DFT results

GGA-PBE predicts that Na4PNF2 in P3m1 has a lattice constant a of 3.803 Å, a lattice constant c of 10.84 Å, a density of 2.141 g/cm³, a mean distance to the nearest neighbour of 2.219 Å, a shortest distance from Na to its first shell of neighbours of 2.198 Å and a longest distance from Na to its first shell of neighbours of 2.614 Å.
PBE+U predicts that orthorhombic GdCr4Cu3O12 in Immm has a lattice constant a of 7.392 Å, a lattice constant b of 7.410 Å and a lattice constant c of 7.416 Å.
GGA-PBE gives ScBi2FeO6 in R3 (+0.5% biaxial strain in the (0001) plane) a lattice constant a of 5.744 Å, a lattice constant c of 14.36 Å, a density of 7.464 g/cm³, a mean distance to the nearest neighbour of 2.073 Å, a shortest distance from Fe to its first shell of neighbours of 1.983 Å and a longest distance from Fe to its first shell of neighbours of 2.208 Å.
GGA-PBEsol predicts that γ-ZrH has a lattice constant a of 3.188 Å, a lattice constant c of 4.997 Å, a density of 6.031 g/cm³ and a mean distance to the nearest neighbour of 2.025 Å. When it is measured, a = 3.243, c = 4.948 Å (diffraction).
GGA-PBEsol gives ScInAlN3 in P3m1 a lattice constant a of 3.122 Å, a lattice constant c of 7.612 Å, a density of 5.913 g/cm³, a mean distance to the nearest neighbour of 2.171 Å, a shortest distance from Sc to its first shell of neighbours of 2.204 Å and a longest distance from Sc to its first shell of neighbours of 2.218 Å.
GGA-PBE gives cubic Mg3CdTe4 in P-43m a lattice constant a of 6.535 Å, a density of 4.140 g/cm³, a mean distance to the nearest neighbour of 2.824 Å, a shortest distance from Cd to its first shell of neighbours of 2.868 Å and a longest distance from Cd to its first shell of neighbours of 2.868 Å.
r2SCAN meta-GGA gives monoclinic Rb6ClBr5 in C2/m (-0.5% isotropic strain within the (100) plane) a lattice constant a of 11.64 Å, a lattice constant b of 8.156 Å, a lattice constant c of 9.108 Å, a density of 3.837 g/cm³, a mean distance to the nearest neighbour of 3.505 Å and a shortest distance from Rb to its first shell of neighbours of 3.478 Å.
GGA-PBEsol gives orthorhombic CsGaOSe in Pmm2 (P = 2 GPa) a lattice constant a of 3.365 Å, a lattice constant b of 3.934 Å, a lattice constant c of 7.217 Å, a density of 5.173 g/cm³, a mean distance to the nearest neighbour of 2.263 Å and a shortest distance from O to its first shell of neighbours of 1.940 Å.
PBE+U predicts that orthorhombic CsInVO4 in Imm2 has a lattice constant a of 5.976 Å, a lattice constant b of 9.562 Å and a lattice constant c of 10.68 Å.
GGA-PBE gives L21 TiFe2Sn a lattice constant a of 6.035 Å, a density of 8.409 g/cm³, a mean distance to the nearest neighbour of 2.613 Å, a shortest distance from Fe to its first shell of neighbours of 2.613 Å and a longest distance from Fe to its first shell of neighbours of 2.613 Å. When it is measured, a = 6.074 Å (diffraction).
GGA-PBE predicts that rhombohedral Si5C3Ge2 in R3m (+2% isotropic strain within the (0001) plane) has a lattice constant a of 3.353 Å, a lattice constant c of 43.93 Å, a density of 3.748 g/cm³, a mean distance to the nearest neighbour of 2.006 Å, a shortest distance from C to its first shell of neighbours of 1.897 Å and a longest distance from C to its first shell of neighbours of 2.015 Å.
GGA-PBEsol predicts that monoclinic NbW2CN2 in Cm (+0.75% isotropic strain within the (001) plane) has a lattice constant a of 7.623 Å, a lattice constant b of 2.919 Å, a lattice constant c of 5.753 Å, a density of 13.30 g/cm³, a mean distance to the nearest neighbour of 2.171 Å and a shortest distance from W to its first shell of neighbours of 2.152 Å.
rev-vdW-DF2 gives monoclinic AgP2VSe6 in C2 a lattice constant a of 6.354 Å, a lattice constant b of 11.06 Å, a lattice constant c of 6.917 Å, a density of 4.965 g/cm³, a mean distance to the nearest neighbour of 2.327 Å and a β of the conventional cell of 107.1 °. Experiment gives AgP2VSe6 (C2) a = 6.34, b = 11.02, c = 6.982 Å (on the paper's own axes).
r2SCAN meta-GGA predicts that orthorhombic AuAg2CuIn12 in Pmm2 (-0.8% isotropic strain within the (100) plane) has a lattice constant a of 4.722 Å, a lattice constant b of 5.926 Å, a lattice constant c of 13.89 Å, a density of 7.923 g/cm³, a mean distance to the nearest neighbour of 2.789 Å and a shortest distance from Au to its first shell of neighbours of 2.780 Å.
GGA-PBE gives monoclinic Ga4Al4N5P3 in Pm (-0.75% strain applied along the [001] axis) a lattice constant a of 4.807 Å, a lattice constant b of 3.439 Å, a lattice constant c of 13.87 Å, a density of 3.983 g/cm³, a mean distance to the nearest neighbour of 2.005 Å and a shortest distance from Ga to its first shell of neighbours of 1.973 Å.
r2SCAN+D3(BJ) predicts that Cd3Br4Cl2 in P-1 has a lattice constant a of 6.597 Å, a lattice constant b of 6.818 Å, a lattice constant c of 6.825 Å, a density of 4.852 g/cm³, a mean distance to the nearest neighbour of 2.709 Å and a shortest distance from Br to its first shell of neighbours of 2.769 Å.
GGA-PBEsol predicts that TiWCN in P3m1 (-3% uniaxial strain along [0001]) has a lattice constant a of 2.902 Å, a lattice constant c of 5.393 Å, a density of 10.88 g/cm³, a mean distance to the nearest neighbour of 2.142 Å, a shortest distance from C to its first shell of neighbours of 2.129 Å and a longest distance from C to its first shell of neighbours of 2.165 Å.
GGA-PBE predicts that Sn3Si5 in R3m has a lattice constant a of 4.186 Å, a lattice constant c of 41.10 Å, a density of 3.967 g/cm³, a mean distance to the nearest neighbour of 2.522 Å, a shortest distance from Sn to its first shell of neighbours of 2.588 Å and a longest distance from Sn to its first shell of neighbours of 2.634 Å.
r2SCAN meta-GGA gives orthorhombic TaNbO5 in Pmc2_1 (-2.25% isotropic strain within the (001) plane) a lattice constant a of 3.478 Å, a lattice constant b of 11.79 Å, a lattice constant c of 5.640 Å, a density of 5.080 g/cm³, a mean distance to the nearest neighbour of 1.853 Å and a shortest distance from Ta to its first shell of neighbours of 1.822 Å.
r2SCAN meta-GGA gives tetragonal GaAl7As8 in P-4m2 (+3% isotropic strain within the (001) plane) a lattice constant a of 8.274 Å, a lattice constant c of 5.505 Å, a density of 3.780 g/cm³, a mean distance to the nearest neighbour of 2.483 Å, a shortest distance from Al to its first shell of neighbours of 2.482 Å and a longest distance from Al to its first shell of neighbours of 2.486 Å.
GGA-PBEsol predicts that PbCd5S2Se4 in Cm has a lattice constant a of 18.70 Å, a lattice constant b of 4.273 Å, a lattice constant c of 8.726 Å, a density of 5.584 g/cm³, a mean distance to the nearest neighbour of 2.601 Å and a β of the conventional cell of 101.3 °.
PBE+D3(BJ) predicts that α-SnO (+2.4% strain applied along the [001] axis) has a lattice constant a of 3.832 Å, a lattice constant c of 4.862 Å, a density of 6.267 g/cm³, a mean distance to the nearest neighbour of 2.244 Å, a shortest distance from Sn to its first shell of neighbours of 2.244 Å and a longest distance from Sn to its first shell of neighbours of 2.244 Å. In experiments on unstrained SnO (litharge type (B10), P4/nmm), a = 3.802, c = 4.836 Å (299 K). In experiments on unstrained SnO (tP4, P4/nmm), the density is 6.45 g/cm³.
r2SCAN meta-GGA gives tetragonal LuNbO4 in P-4m2 (P = 4 GPa) a lattice constant a of 3.533 Å, a lattice constant c of 5.282 Å, a density of 8.360 g/cm³, a mean distance to the nearest neighbour of 2.068 Å, a shortest distance from Nb to its first shell of neighbours of 2.003 Å and a longest distance from Nb to its first shell of neighbours of 2.003 Å.
r2SCAN+D3(BJ) predicts that rhombohedral Bi2S3 in R-3m (+1.5% isotropic strain within the (0001) plane) has a lattice constant a of 4.073 Å, a lattice constant c of 27.61 Å, a density of 6.457 g/cm³, a mean distance to the nearest neighbour of 2.785 Å, a shortest distance from Bi to its first shell of neighbours of 2.735 Å and a longest distance from Bi to its first shell of neighbours of 2.986 Å. In experiments on unstrained Bi2S3 (bismuthinite, Pnma), the density is 6.78 g/cm³ (natural mineral).
GGA-PBE gives trigonal In3NPAs in P3m1 a lattice constant a of 4.042 Å, a lattice constant c of 10.06 Å, a density of 5.417 g/cm³, a mean distance to the nearest neighbour of 2.397 Å, a shortest distance from N to its first shell of neighbours of 2.174 Å and a longest distance from N to its first shell of neighbours of 2.398 Å.
GGA-PBE gives monoclinic Hf2Ti2VSi3 in Pm (+0.75% isotropic strain within the (010) plane) a lattice constant a of 5.249 Å, a lattice constant b of 3.675 Å, a lattice constant c of 6.914 Å, a density of 7.324 g/cm³, a mean distance to the nearest neighbour of 2.551 Å and a shortest distance from Hf to its first shell of neighbours of 2.683 Å.
GGA-PBEsol gives orthorhombic AgAlSeS in I2_12_12_1 (-1% isotropic strain within the (001) plane) a lattice constant a of 5.628 Å, a lattice constant b of 5.785 Å, a lattice constant c of 10.90 Å, a density of 4.601 g/cm³, a mean distance to the nearest neighbour of 2.358 Å and a shortest distance from Al to its first shell of neighbours of 2.274 Å.
GGA-PBEsol predicts that cubic HfSn in P2_13 has a lattice constant a of 5.592 Å, a density of 11.29 g/cm³, a mean distance to the nearest neighbour of 2.906 Å and a shortest distance from Sn to another atom of 2.906 Å. As measured, HfSn (P213) has a = 5.594 Å (diffraction).
r2SCAN meta-GGA predicts that W2Ta3 in Fmmm (-3% uniaxial strain along [100]) has a lattice constant a of 3.128 Å, a lattice constant b of 4.675 Å, a lattice constant c of 23.15 Å, a density of 17.86 g/cm³, a mean distance to the nearest neighbour of 2.741 Å and a shortest distance from W to its first shell of neighbours of 2.679 Å.
PBE+D3(BJ) predicts that InVP2I2 in P-6m2 (+0.5% biaxial strain in the (0001) plane) has a lattice constant a of 3.783 Å, a lattice constant c of 12.28 Å, a density of 5.253 g/cm³, a mean distance to the nearest neighbour of 2.673 Å, a shortest distance from V to its first shell of neighbours of 2.444 Å and a longest distance from V to its first shell of neighbours of 2.444 Å.
GGA-PBE gives tetragonal ScTaFe3Pt3 in P-4m2 (-1% isotropic strain within the (001) plane) a lattice constant a of 3.809 Å, a lattice constant c of 8.024 Å, a density of 13.96 g/cm³, a mean distance to the nearest neighbour of 2.684 Å, a shortest distance from Sc to its first shell of neighbours of 2.694 Å and a longest distance from Sc to its first shell of neighbours of 2.860 Å.
GGA-PBEsol predicts that C in Fd-3m has a lattice constant a of 3.558 Å, a density of 3.544 g/cm³ and a mean distance to the nearest neighbour of 1.540 Å. As measured, C (Fd-3m) has a = 3.57 Å (diamond, natural diamond) and a density of 3.51 g/cm³ (diamond, 298 K, type I).